Calculated properties

a learned potential, at 300 K with vibrations, on a structure that the potential relaxed and DFT didn't predicts that TaMoB2 [Amm2] has a V(300 K) from an ML potential including phonons of 10.77 A^3/atom.

a test of r2SCAN+U's magnetic order (no splitting calculated) gives Ba4Nd4Cu4MnTi3O22 [P4mm] (remark: not an altermagnet) an average altermagnetic splitting ⟨ΔE⟩ from HSE06 of 0.000 eV.

r2SCAN gives D024 DyAl3 a ΔEf of -0.47 eV per atom.

r2SCAN+U predicts that BiCo2O6 [P-31m] has a ΔEf of -0.98 eV per atom.

r2SCAN gives rhombohedral gallium fluoride a cell volume per atom of 11.5 A^3/atom. When it is measured, the volume is 11.77 Å³/atom (293 K, diffraction).

r2SCAN gives NiPdSn2 [P-3m1] a computed bandgap energy of 0.00 eV.

HSE06 gives colquiriite-type LiCaFeF6 (remark: the magnetic order is undecided) a maximum local magnetic moment of 4.13 μB, a spontaneous magnetization of 0.00 T and an energy change from FM to the most stable non-FM ordering of 0.0 meV per magnetic atom.

r2SCAN+rVV10 gives MgZnSe2 [P-4m2] a G-modulus of 22 GPa and a Young's modulus E of 58 GPa.

the RPA on formation and cohesion (on r2SCAN's orbitals) gives magnesium selenate [Pnma] an E_coh (RPA) of 3.92 eV per atom and an E_f (RPA) of -1.66 eV per atom. When MgSeO4 (phase not stated) is measured, the formation enthalpy is -968.51 kJ/mol (298 K).

HSE06 predicts that ordered Ba0.5Ca0.5Te2 [P4/nbm] has a computed minimum direct energy gap of 1.55 eV.

r2SCAN+rVV10 gives CrWSe4 [P-6m2] a cell volume per atom of 20.6 A^3/atom.

r2SCAN+U predicts that Li4Mn3O8 [R-3m] has a cell volume per atom of 9.2 A^3/atom.

r2SCAN predicts that a (110)-oriented Sr3FeO6 surface [P2_1/c] has a specific surface energy of 0.63 J m⁻².

G0W0 from r2SCAN, before the exciton gives C22H4O2F8 [P-1] a computed QP gap Eg (G₀W₀, no e–h interaction) of 3.93 eV.

HSE06 predicts that Ag2CdGeSe4 [Pc] has a Young's modulus E of 41.1 GPa, a G-modulus of 15 GPa, an elastic bulk modulus of 47 GPa and a universal elastic anisotropy factor of 0.24.

r2SCAN predicts that Mo3Si4 [I4/mmm] has a G-modulus of 176 GPa and a Young's modulus E of 420 GPa.

vdW-DF3-opt2 predicts that 1T-Nb2CS2 has a density of 5.49 g/cm^3, an energy relative to the most stable decomposition products of 11 meV atom⁻¹ and a density of states at the Fermi level of 0.27 per eV per atom.

r2SCAN predicts that ZrTiC [Pmmn] has a cell volume per atom of 15.3 A^3/atom.

r2SCAN gives Ti4SnSb [I4mm] a maximum local magnetic moment of 0.68 μB, a spontaneous magnetization of 0.00 T, a Fermi-level spin polarization magnitude of 0.00 % and an energy change from FM to the most stable non-FM ordering of -5 meV per magnetic atom.

r2SCAN gives As2TeSe2 [C2/m] a density of 5.24 g/cm^3, an energy relative to the most stable decomposition products of 14 meV atom⁻¹ and a cohesive energy per atom of 2.70 eV per atom.

r2SCAN predicts that Cr3PdN [P-4m2] has a cell volume per atom of 12.6 A^3/atom.

r2SCAN gives cubic double perovskite Sr2AlSbO6 a magnetic moment of 0.00 μB per atom.

r2SCAN predicts that Fe2Ni9Cu [P4/mmm] has a density of 9.02 g/cm^3, an energy relative to the most stable decomposition products of 14 meV atom⁻¹, a cohesive energy per atom of 4.67 eV per atom and a density of states at the Fermi level of 0.65 per eV per atom.

r2SCAN gives a (0001)-oriented Y5Ge3 surface [P6_3/mcm] a specific surface energy of 1.19 J m⁻².

r2SCAN predicts that the (110) surface of V3B2 [P4/mbm] has a specific surface energy of 4.08 J m⁻².

r2SCAN gives D03 Fe3Ga [Fm-3m] a magnetic moment of 1.92 μB per atom.

r2SCAN gives Rb3Ga2As2 [Immm] a bulk modulus of 24 GPa.

r2SCAN+rVV10 gives AgHg2GaTe4 [I-42m] a ΔEf of -0.23 eV per atom.

r2SCAN+rVV10 predicts that Ba5Bi2O2 [C2/m] has a ΔEf of -1.89 eV per atom.

r2SCAN predicts that Y2Si3O3N4 melilite has a ΔEf of -2.34 eV per atom.

r2SCAN predicts that Ni2Sb3 [R-3c] has a computed bandgap energy of 0.00 eV.

r2SCAN gives B2 NiAl [Pm-3m] a cell volume per atom of 11.7 A^3/atom. When it is measured, the volume is 11.96 Å³/atom (diffraction).